DFT results

AlScYN$_3$ [C2/m] by PBE -> average volume per atom 11.8 Å³ per atom
TiCrAlC [P3m1], at 6 GPa by SevenNet-l3i5 (machine-learned potential) -> average volume per atom 12.0 Å³ per atom
NbTaN$_2$ [Imm2] by PBE -> average volume per atom 10.9 Å³ per atom
CuPbK$_2$Cl$_6$ [Fm$\bar{3}$m] by r²SCAN -> average volume per atom 27.5 Å³ per atom
AlInGa2As4 [P-4m2], -1.5% uniaxial strain along [110] by MACE-MPA-0 (machine-learned potential) -> average volume per atom 25.0 Å³ per atom
2H-GaCuO$_2$ by PBE -> average volume per atom 11.6 Å³ per atom [experiment: GaCuO2 (R-3m): volume = 11.32 Å³/atom (diffraction)]
VTaO$_5$ [P2$_1$/m], -1% [100] uniaxial strain by PET-OMat-S (machine-learned potential) -> average volume per atom 13.2 Å³ per atom [experiment: unstrained VTaO5 (Pnma): volume = 16.19 Å³/atom (diffraction)]
Zn$_3$MgTe$_4$ [Amm2], +1.5% isotropic strain within the (001) plane by PET-OMat-S (machine-learned potential) -> average volume per atom 31.2 Å³ per atom
Zn$_4$ZrSrSb$_4$ [P2/m] by PBEsol -> average volume per atom 24.2 Å³ per atom
TlInCo$_4$ [P$\bar{6}$m2], under 2 GPa pressure by LDA -> average volume per atom 13.1 Å³ per atom
fluorite-type CoSi$_2$ [Fm$\bar{3}$m] by PBEsol -> average volume per atom 12.5 Å³ per atom [experiment: volume = 12.87 Å³/atom (diffraction)]
SnMo$_2$TiS$_8$ [C2/m], +0.8% isotropic strain within the (001) plane by PET-OMat-S (machine-learned potential) -> average volume per atom 21.3 Å³ per atom